Calculated properties

Compound  Space group  Case  Method  Remark  Result  experiment
Ga3PSb2  #119  -  DFT (PBEsol)  -  polycrystalline shear modulus in the Voigt-Reuss-Hill approximation 35.65 GPa; E_VRH 89.18 GPa; elastic modulus C11 113.6 GPa; elastic modulus C12 22.77 GPa; elastic modulus C13 42.55 GPa; elastic modulus C33 93.63 GPa  -
GeO6SrTi2  #123  -  MACE-MPA-0 (machine-learned potential)  -  polycrystalline shear modulus in the Voigt-Reuss-Hill approximation 84.38 GPa; E_VRH 217.1 GPa; elastic modulus C11 289.3 GPa; elastic modulus C12 108.0 GPa; elastic modulus C13 107.7 GPa; elastic modulus C33 299.7 GPa  -
vacancy-ordered double perovskite cesium hexachlorotungstate(IV)  #225  -  MACE-MPA-0 (machine-learned potential)  -  polycrystalline shear modulus in the Voigt-Reuss-Hill approximation 3.71 GPa; E_VRH 9.11 GPa; elastic modulus C11 10.25 GPa; elastic modulus C12 3.21 GPa; elastic modulus C44 3.85 GPa; VRH Poisson's ratio 0.227  -
GeO7Sc2Si  #8  -  MACE-MPA-0 (machine-learned potential)  -  polycrystalline shear modulus in the Voigt-Reuss-Hill approximation 59.83 GPa; E_VRH 158.2 GPa; VRH Poisson's ratio 0.322; isotropic aggregate V_P 7.851 km/s; polycrystalline transverse sound velocity 4.021 km/s; Debye temperature Θ_D from the average sound velocity 580.3 K  -
Hf3N8Si3  #44  -  PET-OMat-S+D3(BJ) (machine-learned potential)  -  polycrystalline shear modulus in the Voigt-Reuss-Hill approximation 47.79 GPa; E_VRH 130.3 GPa; VRH Poisson's ratio 0.364; isotropic aggregate V_P 5.389 km/s; polycrystalline transverse sound velocity 2.493 km/s; Debye temperature Θ_D from the average sound velocity 372.7 K  -
cubic CaNbO3  -  -  PET-OMAD-S (machine-learned potential)  -  polycrystalline shear modulus in the Voigt-Reuss-Hill approximation 62.27 GPa; E_VRH 168.5 GPa; elastic modulus C11 388.1 GPa; elastic modulus C12 92.03 GPa; elastic modulus C44 31.73 GPa; VRH Poisson's ratio 0.353  -
TaNb2P3 (tantalum niobium phosphide)  #44  -  PET-OMat-S (machine-learned potential)  -  polycrystalline shear modulus in the Voigt-Reuss-Hill approximation 110.0 GPa; E_VRH 276.6 GPa  -
Ag3Bi2Ca3P  #174  -  DFT (PBEsol)  doubtful  polycrystalline shear modulus in the Voigt-Reuss-Hill approximation 30.62 GPa; E_VRH 78.53 GPa; elastic modulus C11 93.11 GPa; elastic modulus C12 36.58 GPa; elastic modulus C13 45.43 GPa; elastic modulus C33 102.4 GPa  -
sulfur(IV) oxide (SO2)  #96  -  DFT (PBEsol)  -  polycrystalline shear modulus in the Voigt-Reuss-Hill approximation 3.39 GPa; E_VRH 8.12 GPa; elastic modulus C11 7.88 GPa; elastic modulus C12 3.61 GPa; elastic modulus C13 2.09 GPa; elastic modulus C33 9.17 GPa  -
ZrTaSi2 (zirconium tantalum silicide)  #26  -  PET-OMAD-S (machine-learned potential)  -  polycrystalline shear modulus in the Voigt-Reuss-Hill approximation 98.45 GPa; E_VRH 245.8 GPa  -
IrCoSi2 (iridium cobalt silicide)  #4  -  DFT (PBE)  -  polycrystalline shear modulus in the Voigt-Reuss-Hill approximation 83.07 GPa; E_VRH 223.1 GPa  -
intermetallic CaMg2Bi2  #164  -  PBE+D3(BJ)  -  polycrystalline shear modulus in the Voigt-Reuss-Hill approximation 24.86 GPa; E_VRH 61.73 GPa; elastic modulus C11 74.81 GPa; elastic modulus C12 27.38 GPa; elastic modulus C13 22.26 GPa  -
BaCCd2Se  #156  -  PET-MAD-S 1.6+D3(BJ) (machine-learned potential)  -  polycrystalline shear modulus in the Voigt-Reuss-Hill approximation 32.78 GPa; E_VRH 82.88 GPa; elastic modulus C11 95.61 GPa; elastic modulus C12 32.48 GPa; elastic modulus C13 41.84 GPa; elastic modulus C33 106.0 GPa  -
Cd5Hg5S2Se8  #8  -  Stillinger-Weber (force field)  -  polycrystalline shear modulus in the Voigt-Reuss-Hill approximation 25.84 GPa; E_VRH 66.98 GPa  -
Cd3HgZnSe5 (cadmium mercury zinc selenide)  #8  -  Stillinger-Weber (force field)  -  polycrystalline shear modulus in the Voigt-Reuss-Hill approximation 28.11 GPa; E_VRH 72.20 GPa; VRH Poisson's ratio 0.284; isotropic aggregate V_P 3.877 km/s; polycrystalline transverse sound velocity 2.128 km/s; Debye temperature Θ_D from the average sound velocity 236.3 K  -
InTe  C2/m  -  DFT (LDA)  doubtful  polycrystalline shear modulus in the Voigt-Reuss-Hill approximation 16.71 GPa; E_VRH 42.16 GPa; VRH Poisson's ratio 0.262  -
Hg4SSeTe2  #1  -  Stillinger-Weber (force field)  -  polycrystalline shear modulus in the Voigt-Reuss-Hill approximation 16.53 GPa; E_VRH 44.61 GPa; maximum zone-centre vibrational frequency of the computational cell 328.5 cm⁻¹; configurational energy relative to the ordered Pm structure containing 46% unlike pairs 1.429 meV atom⁻¹  -
I6SbY  #146  -  PET-MAD-S 1.6+D3(BJ) (machine-learned potential)  -  polycrystalline shear modulus in the Voigt-Reuss-Hill approximation 6.38 GPa; E_VRH 15.93 GPa; elastic modulus C11 25.34 GPa; elastic modulus C12 7.35 GPa; elastic modulus C13 4.61 GPa; elastic modulus C33 15.11 GPa  -
intermetallic Fe7Pt8Pd  #65  -  EAM (force field)  -  polycrystalline shear modulus in the Voigt-Reuss-Hill approximation 61.86 GPa; E_VRH 170.0 GPa; VRH Poisson's ratio 0.374; isotropic aggregate V_P 4.340 km/s; polycrystalline transverse sound velocity 1.947 km/s; Debye temperature Θ_D from the average sound velocity 277.4 K  -
wurtzite GaN  P63mc  -  DFT (r2SCAN)  -  polycrystalline shear modulus in the Voigt-Reuss-Hill approximation 114.8 GPa; E_VRH 288.4 GPa; elastic modulus C11 369.6 GPa; elastic modulus C12 133.6 GPa; elastic modulus C13 100.1 GPa  shear modulus 121 GPa (wurtzite, single crystal, indentation), Young's modulus 295 GPa (nanoindentation), C11 390 GPa (298 K), C12 145 GPa (single crystal, 300 K), C13 106 GPa (single crystal, 300 K)
Cd3HgS4 (cadmium mercury sulfide)  #215  with the lattice vectors of Cd3HgSe4  Stillinger-Weber (force field)  -  polycrystalline shear modulus in the Voigt-Reuss-Hill approximation 32.43 GPa; E_VRH 78.48 GPa; elastic modulus C11 80.41 GPa; elastic modulus C12 27.47 GPa; elastic modulus C44 37.14 GPa; VRH Poisson's ratio 0.210  -
elemental sulfur (S)  #152  -  DFT (PBEsol)  -  polycrystalline shear modulus in the Voigt-Reuss-Hill approximation 6.80 GPa; E_VRH 17.08 GPa; elastic modulus C11 6.93 GPa; elastic modulus C12 2.57 GPa; elastic modulus C13 7.03 GPa  S (Fddd): Young's modulus 19.5 GPa; S (amorphous, glassy): shear modulus 2.1 GPa (273 K)
antimony(III) sulfide (Sb2S3)  #166  -  PBE+D3(BJ)  -  polycrystalline shear modulus in the Voigt-Reuss-Hill approximation 25.42 GPa; E_VRH 62.51 GPa; elastic modulus C11 101.3 GPa; elastic modulus C12 28.48 GPa; elastic modulus C13 20.57 GPa  -
TaNbN2 (tantalum niobium nitride)  #156  -  MACE-MPA-0 (machine-learned potential)  -  polycrystalline shear modulus in the Voigt-Reuss-Hill approximation 42.80 GPa; E_VRH 120.8 GPa; elastic modulus C11 280.7 GPa; elastic modulus C12 198.7 GPa; elastic modulus C13 195.7 GPa; elastic modulus C33 301.9 GPa  -
Hf2SeTe3  Pm  -  PET-MAD-S 1.6 (machine-learned potential)  -  polycrystalline shear modulus in the Voigt-Reuss-Hill approximation 14.42 GPa; E_VRH 34.66 GPa; VRH Poisson's ratio 0.202; isotropic aggregate V_P 2.295 km/s; polycrystalline transverse sound velocity 1.402 km/s; Debye temperature Θ_D from the average sound velocity 146.9 K  -
Ruddlesden-Popper Ba2O4Zr  #139  -  optB88-vdW  -  polycrystalline shear modulus in the Voigt-Reuss-Hill approximation 56.20 GPa; E_VRH 144.3 GPa; elastic modulus C11 221.1 GPa; elastic modulus C12 54.88 GPa; elastic modulus C13 64.35 GPa  -
TiSTe  P63mc  -  PBE+D3(BJ)  -  polycrystalline shear modulus in the Voigt-Reuss-Hill approximation 13.69 GPa; E_VRH 36.63 GPa; elastic modulus C11 79.64 GPa; elastic modulus C12 43.13 GPa; elastic modulus C13 16.19 GPa; elastic modulus C33 49.12 GPa  -
ScCu2InO4 (scandium copper indium oxide)  #164  -  DFT (PBEsol)  -  polycrystalline shear modulus in the Voigt-Reuss-Hill approximation 41.61 GPa; E_VRH 113.7 GPa; elastic modulus C11 196.2 GPa; elastic modulus C12 75.27 GPa; elastic modulus C13 109.5 GPa  -
Cu6SnSb  Pmm2  -  PET-OMAD-S (machine-learned potential)  -  polycrystalline shear modulus in the Voigt-Reuss-Hill approximation 33.78 GPa; E_VRH 91.75 GPa  -
Sc2GaAl2P5  Imm2  -  SevenNet-0 (machine-learned potential)  -  polycrystalline shear modulus in the Voigt-Reuss-Hill approximation 16.89 GPa; E_VRH 47.07 GPa; VRH Poisson's ratio 0.393; isotropic aggregate V_P 5.996 km/s; polycrystalline transverse sound velocity 2.515 km/s; Debye temperature Θ_D from the average sound velocity 298.2 K  -
Mo3W5N8 (molybdenum tungsten nitride)  #164  -  PET-OMat-S (machine-learned potential)  doubtful: the cells may differ in a second way, such as a distortion that only some of them made, so their differences needn't come from the stated change  polycrystalline shear modulus in the Voigt-Reuss-Hill approximation 224.9 GPa; E_VRH 557.0 GPa; energy relative to the ordered Cm structure 9.209 meV atom⁻¹; VRH Poisson's ratio 0.238; isotropic aggregate V_P 6.963 km/s; polycrystalline transverse sound velocity 4.082 km/s  -
Sr3AsBi  Pm-3m  -  DFT (PBEsol)  -  polycrystalline shear modulus in the Voigt-Reuss-Hill approximation 20.61 GPa; E_VRH 50.58 GPa; elastic modulus C11 83.38 GPa; elastic modulus C12 4.65 GPa; elastic modulus C44 12.95 GPa; VRH Poisson's ratio 0.227  -